In experiments on unstrained ScVO4 (I41/amd), the optical gap is 3.49 eV (77 K, lowest band of the luminescence excitation spectrum). DD-r²SCANH gives scheelite-type ScVO4 [I41/a, no. 88] (-1.5% biaxial strain in the (001) plane) a calculated electronic band gap of 4.43 eV.
DFT-LDA gives rhombohedral Mg3InGaO6 [R3m, no. 160] a cell volume per atom of 11.5 Å³ per atom.
r²SCAN+D3(BJ) predicts that rhombohedral Sc2ZnO4 [R3m, no. 160] has a conduction-band effective mass of 0.79 m₀.
optB88-vdW gives NbRuIrCo [Pmmm] (at 6 GPa) a density of states N(E) averaged over approximately E_F ± 0.2 eV of 0.864 states/eV per atom and a Fermi velocity averaged over the Fermi surface of 4.130 10⁵ m/s.